Simulation summary

| Formula | Symmetry | Case | Method | Remark | Result | experiment |
|---|---|---|---|---|---|---|
| MnS$_{2}$O$_{6}$F$_{2}$ | P-3, No. 147 | sheet, thickness of 3 layers | r2SCAN+rVV10 | - | cleavage energy 0.20 J/m2 | - |
| τ-MnAl | - | substitutional antimony impurity at the manganese site, 1 out of 16 | r2SCAN+rVV10 | - | density of states within about 0.4 eV of the Fermi level 0.510 states/eV per atom; spin polarisation near the Fermi level -29.81 %; net spin moment of the cell 41.06 μB; largest spin moment on one atom 3.189 μB | - |
| Co$_{3}$GaC | Pm-3m, No. 221 | substitutional sulfur impurity at the carbon site, 1 out of 7 | HSEsol | - | density of states within about 0.4 eV of the Fermi level 0.389 states/eV per atom | - |
| Nb$_{4}$NiPt | P4mm, No. 99 | - | MACE-MPA-0 (machine-learned potential) | - | shear modulus (Hill average) 71.02 GPa; Young's modulus (Hill average) 190.9 GPa; energy of mixing from Nb2Pt and Nb2Ni in the P4/nmm structure -26.01 meV/atom; Poisson's ratio (Hill average) 0.344; longitudinal speed of sound in a polycrystal 5.335 km/s; transverse speed of sound in a polycrystal 2.601 km/s | - |
| Ta$_{3}$WMo$_{4}$Ru$_{4}$Pt$_{4}$ | Immm, No. 71 | - | r2SCAN+SOC | doubtful: it includes the strain energy of another functional's geometry | energy of formation -0.33 eV/atom | - |
| Nb$_{2}$Ir$_{2}$GaSb | I-42d, No. 122 | - | HSE06 | - | hole mass (harmonic mean over directions) 0.421 m_e | - |
| Au$_{6}$CuAl$_{2}$ (001) surface | Fmmm, No. 69 | film 18.6 angstroms in thickness | EAM (force field) | - | surface energy 0.99 J/m2 | - |
| ZrPtS$_{3}$Te | P3m1, No. 156 | substitutional vanadium impurity at the platinum site, 1 out of 4 | PBEsol+DMFT | - | largest lasting moment of a d shell in the paramagnet 1.291 μB; largest instantaneous moment of a d shell 2.182 μB | - |
| La2Ag3Zn4In | P-4m2 | neutral Ag vacancy (4-fold site), 30-atom cell, from the pure elements | r2SCAN+D4+SOC | doubtful: it includes the strain energy of another functional's geometry | defect formation energy 1.12 eV | - |
| CsRbBr2F2 | I4mm | (100) surface, 8.3 Å film | HISS | - | theoretical band gap 3.71 eV | - |
| Mg2CdZnO4 | I-42m | (100) surface, 4.7 Å film | PBEsol | - | surface energy 2.29 J/m2 | - |
| RuNiCu$_{8}$Al$_{2}$ | P3m1, No. 156 | neutral ruthenium-on-copper antisite defect (site 8 of 8), 36-site supercell, all Δμ = 0 relative to the elemental phases | PET-OMat-S (machine-learned potential) | - | defect formation energy 0.14 eV | - |
| MgPdGa | I4mm, No. 107 | - | r²SCAN | - | density of states within about 0.4 eV of the Fermi level 0.271 states/eV per atom | - |
| VP$_{4}$ | C2/c, No. 15 | - | PBEsol | - | volume 15.4 Å³/atom | - |
| Ag$_{2}$CdGeS$_{2}$Se$_{2}$ | Fmm2, No. 42 | - | HSE06 | - | volume 24.9 Å³/atom | - |
| Ta$_{2}$CrS$_{6}$ | P-31m, No. 162 | - | r2SCAN+D3(BJ) | - | energy of formation -1.17 eV/atom | - |
| Ru2B3 | P63/mmc | Ga substituting for B (3-fold site), 16.7% Ga | PBEsol | - | density of states within about 0.4 eV of the Fermi level 0.308 states/eV per atom | - |
| W$_{8}$Mo (110) surface | I4/mmm, No. 139 | film 20.0 angstroms in thickness | SCAN+rVV10 | doubtful: it includes the strain energy of another functional's geometry | surface energy 3.82 J/m2 | - |
| VSnPtSe$_{6}$ | Cm, No. 8 | sheet, thickness of 2 layers | HSE06+D3(BJ) | - | ionization energy 5.97 eV | - |
| Bi$_{4}$As$_{2}$S$_{3}$ | P-3m1, No. 164 | substitutional tellurium impurity at the arsenic site, 1 out of 8 | rVV10 | - | theoretical widest gap near the Fermi level 0.397 eV; theoretical gap between filled and empty levels 0.000 eV | - |
| Ag$_{2}$Cu$_{3}$ | P4$_{2}$/m, No. 84 | neutral silver-on-copper antisite defect (next to 6 Ag and 6 Cu), cell size N$_{atoms}$ = 30 | r²SCAN | - | density of states within about 0.4 eV of the Fermi level 0.270 states/eV per atom | - |
| CsPb$_{2}$Cl$_{5}$ | Immm, No. 71 | neutral vacancy on the cesium sublattice, cell size N$_{atoms}$ = 32 | HSE06 | - | theoretical widest gap near the Fermi level 4.250 eV; theoretical gap between filled and empty levels 0.000 eV | undoped CsPb2Cl5 (tetragonal layered, I4/mcm): optical gap 4.27 eV (optical absorption) |
| RuFe$_{2}$Al$_{3}$ (110) surface | P4/mmm, No. 123 | film 8.2 angstroms in thickness | HISS | doubtful: the cells may be in different spin or electronic states, so their differences needn't come from the stated change | net moment 0.96 μB/atom | - |
| Rb2NaMgF6 | Fm-3m | - | r²SCAN | - | lattice constant a 8.435 Å | - |